Simulation summary

Experimentally, Gd (P63/mmc) has a saturation moment per atom of 7.63 μB (low-temperature saturation magnetization). PBE+D3 predicts that α-gadolinium (remark: in its own antiferromagnetic order) has a magnetic moment per atom of 0.0 μ_B/atom.